AgCl4Cu2 (space group P-42m, No. 111), under 2 GPa / PBEsol+DMFT / largest lasting magnetic moment of any d shell in the paramagnetic regime: 0.007 μB / largest instantaneous d-shell moment m_inst: 0.161 μB / quasiparticle mass enhancement factor m*/mb: 1.000
TiNbV2N4 (space group P4/mmm), on the lattice of ZrNbV2N4 / GGA-PBEsol / near-Fermi-level density of states (DOS, window half-width ≈ 0.2 eV): 0.777 states/eV per atom / spin polarization near EF: 15.97 % / largest atomic spin magnetic moment: 0.360 μB
C16H11BrO (space group P21/c, No. 14), under 0.5 GPa / rVV10 / mh* (harmonic average over directions): 3.806 m₀
HfTaGe (space group I4/mmm) / HSE / heat of formation: -0.67 eV/atom
Ni3Se2Tl2 (space group R-3m, No. 166) / GGA-PBEsol / heat of formation: -0.23 eV/atom
Cs2O4ScY (space group P-3m1, No. 164) / GGA-PBEsol / bulk elastic modulus: 94 GPa
C4H10N2S4 (space group P21/c, No. 14), under 2 GPa / r²SCAN+D3(BJ) (remark: without LO-TO splitting) / maximum zone-center phonon frequency (no LO-TO splitting): 3425 cm^-1
CaCd2S3 (space group C2/m, No. 12) / GGA-PBEsol / electron effective mass: 0.42 m₀
KZrTe2 (space group R3m) / PET-OMat-S (machine-learned potential) / softest optical mode frequency at q = 0 (negative if unstable): 87.98 cm^-1
C6Mn2N6Ru (space group P-31m, No. 162) / GGA-PBEsol (remark: doubtful) / mh* (harmonic average over directions): 1.140 m₀
PtSe4Ta (space group P-3m1, No. 164), P-3m1 ordered phase, 50% dissimilar pairs / PET-OMat-S (machine-learned potential) (remark: doubtful: it includes the strain energy of another functional's geometry) / heat of formation: -0.50 eV/atom
S3Sn2Te (space group P3m1, No. 156) / r²SCAN+rVV10 / mean atomic volume: 25.3 A^3/atom
C9H4ClN3S2 (space group P21/c) / r²SCAN+D3(BJ) / electron effective mass: 5.26 m₀
hafnium titanate (HfTiO4) (space group P-4m2, No. 115) / MS2 (remark: doubtful: it includes the strain energy of another functional's geometry) / heat of formation: -3.20 eV/atom; vs observed: HfTiO4 (orthorhombic alpha-PbO2 type, disordered, Pbcn): formation enthalpy -2034 kJ/mol, or -3.513 eV/atom (powder, 298 K, oxide-melt solution calorimetry with tabulated oxide enthalpies)
C5HfMoSi3 (space group P3m1, No. 156) / GGA-PBEsol / mean atomic volume: 11.8 A^3/atom
Mn2NiSi (space group I4/mmm, No. 139) / GGA-PBEsol / softest optical mode frequency at q = 0 (negative if unstable): 119.1 cm^-1
Mo3PtB4 (space group Pmmm) / GGA-PBEsol / near-Fermi-level density of states (DOS, window half-width ≈ 0.2 eV): 0.484 states/eV per atom
BaNi3 (space group R-3m, No. 166), -1.5% (0001) biaxial strain / AM05 / near-Fermi-level density of states (DOS, window half-width ≈ 0.2 eV): 0.960 states/eV per atom / average band velocity magnitude at EF: 2.661 10⁵ m/s
GeS3Sr2 (space group C2/c, No. 15) / GW (G0W0@HSE06) / computed band-gap energy: 3.46 eV
C7H6N2S8 (space group C2, No. 5) / MS-B86bl (remark: doubtful: it includes the strain energy of another functional's geometry) / heat of formation: 0.25 eV/atom
CuF6InLi2 (space group R3, No. 146) / r²SCAN / heat of formation: -2.59 eV/atom
La3O6Y (space group R-3, No. 148) / GGA-PBEsol / arithmetic mean of the Voigt and Reuss shear moduli: 50.80 GPa / Young's modulus (Voigt–Reuss–Hill average): 129.9 GPa / single-crystal elastic constant C11: 211.1 GPa / single-crystal elastic constant C12: 94.15 GPa / single-crystal elastic constant C13: 53.88 GPa
Bi3In3ZrTe8 (space group R-3m) / GGA-PBEsol / bulk elastic modulus: 33 GPa
Ba3Mo2O9 (space group R-3m, No. 166) / GGA-PBEsol (remark: doubtful) / mh* (harmonic average over directions): 2.183 m₀
Ga2Ge2S5 (space group P-3m1, No. 164) / vdW-DF-C09 / near-Fermi-level density of states (DOS, window half-width ≈ 0.2 eV): 0.100 states/eV per atom
BrILi2O8 (space group I-4m2, No. 119) / GGA-PBEsol / single-crystal elastic constant C11: 49.41 GPa / single-crystal elastic constant C12: 16.04 GPa / single-crystal elastic constant C13: 33.54 GPa / single-crystal elastic constant C33: 37.80 GPa / single-crystal elastic constant C44: 7.75 GPa
MnP-type PdSn, uniaxial strain ∥ [010]: +0.8% / r²SCAN / longest Sn bond length in the first coordination shell: 2.818 Å / mean transverse strain ε_trans: -0.358 %
CoNiSi2 (space group P21, No. 4), +1.2% (010) biaxial strain / r²SCAN / strain energy: 3.339 meV/atom / avg. in-plane stress (+ = tension): 4.340 GPa
copper indium sulfide (CuInS2) (space group P1, No. 1) / MACE-MPA-0 (machine-learned potential) / energy relative to the I-42d ordering: 29.46 meV/atom
bismuth oxytelluride (Bi2O2Te) (space group I4/mmm, No. 139) / rMS-RPBEl / near-Fermi-level density of states (DOS, window half-width ≈ 0.2 eV): 0.059 states/eV per atom
BiNiPd6 (space group P4/mmm, No. 123), uniaxial [001] strain of +2%, laterally clamped / GGA-PBEsol / uniaxial stress σ (positive in tension): 3.613 GPa
Cu2SSe3SiZn (space group Cm, No. 8) / GGA-PBEsol / heat of formation: -0.43 eV/atom